{"formula": "Al3SbO7", "sg": "R3m", "xc": "GW (G0W0@HSE06)", "theoretical lowest direct band-gap energy E_dir [eV]": 5.289}
{"formula": "tetragonal BeMg₄Te₅", "sg": "I-4, no. 82", "xc": "DFT (r2SCAN)", "theoretical lowest direct band-gap energy E_dir [eV]": 3.186}
{"formula": "SiSb4S7", "sg": "P-3m1", "xc": "GW (G0W0@HSE06)", "theoretical lowest direct band-gap energy E_dir [eV]": 0.669}
{"formula": "trigonal PbZn₅S₆", "sg": "P3m1, no. 156", "xc": "hybrid DFT (HSE06)", "theoretical lowest direct band-gap energy E_dir [eV]": 1.811}
{"formula": "tetragonal Ca₃In₂O₆", "sg": "I4/mmm, no. 139", "xc": "vdW-DF-cx", "theoretical lowest direct band-gap energy E_dir [eV]": 1.949}
{"formula": "chalcopyrite AgGaS₂", "sg": "I-42d, no. 122", "case": "under uniaxial strain of +3% in the [100] direction, other dimensions fixed", "xc": "DFT (r2SCAN)", "theoretical lowest direct band-gap energy E_dir [eV]": 1.463, "measured": "unstrained AgGaS2 (I-42d): band gap = 2.62 eV (298 K)"}
{"formula": "monoclinic LaTlInYSe₄", "sg": "P2/m, no. 10", "xc": "DFT (PBEsol)", "theoretical lowest direct band-gap energy E_dir [eV]": 0.840}
{"formula": "monoclinic C₄H₂₁NO₆", "sg": "P2₁/m, no. 11", "case": "at a pressure of 1 GPa", "xc": "HSE06+D3(BJ)", "theoretical lowest direct band-gap energy E_dir [eV]": 6.431}
{"formula": "monoclinic C₈H₂Cl₄O₄", "sg": "C2/m, no. 12", "case": "in the C₈H₂Br₄O₄ lattice", "xc": "HSE06+D3(BJ)", "theoretical lowest direct band-gap energy E_dir [eV]": 4.717}
{"formula": "monoclinic Nb₂O₅", "sg": "C2/m, no. 12", "case": "[001], [010] shear strain component = +4.5%", "xc": "DD-r2SCANH", "theoretical lowest direct band-gap energy E_dir [eV]": 5.220, "measured": "unstrained Nb2O5 (orthorhombic T-phase, Pbam): band gap = 3.42 eV (powder, UV-vis spectroscopy)"}
{"formula": "Cd3ZnTe4", "sg": "R3m", "xc": "LMBJ", "theoretical lowest direct band-gap energy E_dir [eV]": 1.735}
{"formula": "Mg3Zn3S2Se4", "sg": "P3m1", "case": "at 4 GPa", "xc": "hybrid DFT (HSE06)", "theoretical lowest direct band-gap energy E_dir [eV]": 3.114, "hole conductivity effective mass (directional harmonic mean) [m0]": 0.464}